{"compound": "CaNaSnTl", "space_group": "F4̄3m", "method": "HSE06 hybrid DFT", "calculated direct band gap [eV]": 0.539}
{"compound": "K7Au5Sb4O16", "space_group": "P2", "method": "OFR2", "calculated direct band gap [eV]": 1.320}
{"compound": "Al₂Te₃", "space_group": "I4₁md", "method": "GGA-PBEsol", "calculated direct band gap [eV]": 1.794, "measured": "Al2Te3 (hexagonal, P63mc): band gap = 2.3 eV"}
{"compound": "Si2HCl5", "space_group": "P21/c", "system": "+1.2% uniaxial strain along [001]", "method": "r2SCAN+D3(BJ)", "calculated direct band gap [eV]": 5.298}
{"compound": "CdO₈Zn₇", "space_group": "P3m1", "method": "HSE06@PBE", "calculated direct band gap [eV]": 1.692}
{"compound": "C₆H₁₈Cl₂N₂Pd", "space_group": "C2/m", "method": "GLLB-SC", "calculated direct band gap [eV]": 3.905}
{"compound": "brannerite-type O₆V₂Zn", "system": "+1% axial strain in the [001] direction", "method": "HSE12", "calculated direct band gap [eV]": 4.176, "measured": "unstrained O6V2Zn (C2/m): smallest direct gap = 2.6 eV (powder, diffuse reflectance)"}
{"compound": "Mo₂S₂Se₂Te₂W", "space_group": "P3m1", "system": "-3% (0001) biaxial strain, out-of-plane dimension fixed", "method": "GGA-PBEsol", "remark": "doubtful: the gap is so narrow that the bands may be crossed or inverted", "calculated direct band gap [eV]": 0.724}
{"compound": "NaCl-type OSr", "system": "under biaxial strain of +2% in the (110) plane", "method": "DD-r2SCANH", "calculated direct band gap [eV]": 5.979, "measured": "unstrained OSr (NaCl structure, Fm-3m): smallest direct gap = 5.79 eV (2 K, at X)"}
{"compound": "CHBr3", "space_group": "P63", "system": "at 3 GPa", "method": "r2SCAN+D3(BJ)", "calculated direct band gap [eV]": 3.724}
{"compound": "HfO₄Si", "space_group": "F4̄3m", "system": "+1.2% axial strain in the [110] direction", "method": "HSE06 hybrid DFT", "calculated direct band gap [eV]": 6.266}
{"compound": "BaLi₄Sb₂", "space_group": "R3̄m", "system": "shear strain of +2.25% between the [0001] and [112̄0] directions", "method": "HSE06 hybrid DFT", "calculated direct band gap [eV]": 1.662, "median optical transition energy [eV]": 3.901}
{"compound": "CdSbO2F", "space_group": "P21/m", "system": "+1% uniaxial strain along [010]", "method": "HSEsol", "calculated direct band gap [eV]": 3.083}
{"compound": "palmierite-type O₈Sr₃V₂", "system": "under biaxial strain of +1% in the (101̄0) plane", "method": "HSE06 hybrid DFT", "calculated direct band gap [eV]": 5.534, "E(ε) − E(0) [meV atom⁻¹]": 1.295, "average in-plane stress (σ_xx + σ_yy)/2 (tensile > 0) [GPa]": 1.597, "measured": "unstrained O8Sr3V2 (R-3m): optical gap = 3.75 eV (powder, diffuse reflectance edge)"}
{"compound": "CaCu₂Se₂", "space_group": "P3̄m1", "method": "HSE06 hybrid DFT", "calculated direct band gap [eV]": 1.869, "harmonic average of the effective mass of holes over crystal directions [m₀]": 0.326}
{"compound": "alpha-O₅V₂", "space_group": "Pmmn", "system": "shear strain of +1.5% between the [001] and [010] directions", "method": "HSE06 hybrid DFT", "remark": "doubtful: it relaxed to a cell whose proportions differ from the given one's by over 8%", "calculated direct band gap [eV]": 4.019, "E(ε) − E(0) [meV atom⁻¹]": 0.211, "shear component of the stress tensor [GPa]": 0.317, "measured": "unstrained O5V2 (Pmmn): smallest direct gap = 2.3 eV (powder, diffuse reflectance)"}
{"compound": "Sr2AsI", "space_group": "R-3m", "method": "RS-DDH", "calculated direct band gap [eV]": 2.744}
{"compound": "chalcopyrite As₂MgSi", "system": "-4.5% (100) biaxial strain, out-of-plane dimension fixed", "method": "SCAN", "calculated direct band gap [eV]": 1.189, "measured": "unstrained As2MgSi (I-42d): band gap = 1.83 eV"}
{"compound": "AgCd2GaS4", "space_group": "Pmn21", "system": "-3.6% uniaxial strain along [001]", "method": "GGA-PBEsol", "calculated direct band gap [eV]": 1.126, "measured": "unstrained AgCd2GaS4 (orthorhombic, Pmn21): optical gap = 2.15 eV (300 K)"}
{"compound": "Br₃CF", "space_group": "Pnma", "system": "at 6 GPa", "method": "DD-RSH-CAM", "calculated direct band gap [eV]": 5.806}
{"compound": "CsKCa2Sb2", "space_group": "P4mm", "method": "GGA-PBEsol", "calculated direct band gap [eV]": 1.435}
{"compound": "Pb₅Sn₂Te₇", "space_group": "Immm", "method": "HSE06 hybrid DFT", "calculated direct band gap [eV]": 0.800}
{"compound": "CdLi₂S₂Se₂Si", "space_group": "Cc", "system": "under biaxial strain of +1.5% in the (001) plane", "method": "r2SCAN meta-GGA", "calculated direct band gap [eV]": 2.324}
{"compound": "Br₆KV", "space_group": "F4̄3m", "method": "r2SCAN meta-GGA", "calculated direct band gap [eV]": 0.424}
{"compound": "BaSnO3", "space_group": "R-3", "method": "AK13", "calculated direct band gap [eV]": 4.455, "measured": "BaSnO3 (cubic perovskite, Pm-3m): smallest direct gap = 3.5 eV (approximate)"}
{"compound": "C₂Cl₂FNS", "space_group": "P2₁2₁2₁", "system": "under biaxial strain of +3.6% in the (001) plane", "method": "HSE06+D3", "calculated direct band gap [eV]": 5.253, "E(ε) − E(0) [meV atom⁻¹]": 0.563, "average in-plane stress (σ_xx + σ_yy)/2 (tensile > 0) [GPa]": 0.262}
{"compound": "Al₅As₄Sb", "space_group": "Imm2", "system": "+3.6% (001) biaxial strain, out-of-plane dimension fixed", "method": "r2SCAN50", "calculated direct band gap [eV]": 3.733}
{"compound": "C5H10N2O6", "space_group": "P21", "system": "at 6 GPa", "method": "M06-2X", "calculated direct band gap [eV]": 9.660}
{"compound": "SnSe2", "space_group": "P21/c", "method": "HSE06+D3", "calculated direct band gap [eV]": 2.280, "measured": "SnSe2 (P-3m1): smallest direct gap = 1.62 eV (optical measurement)"}
{"compound": "C6H4BrNO", "space_group": "P21", "system": "at 1 GPa", "method": "HSE06+D3(BJ)", "calculated direct band gap [eV]": 2.163}
{"compound": "In2ZrCl6", "space_group": "P-3m1", "method": "GGA-PBEsol", "calculated direct band gap [eV]": 2.757}
{"compound": "GeO₈P₂Sr", "space_group": "C2/m", "system": "under biaxial strain of -1.2% in the (001) plane", "method": "DD-r2SCANH", "calculated direct band gap [eV]": 8.901, "median optical transition energy [eV]": 17.05}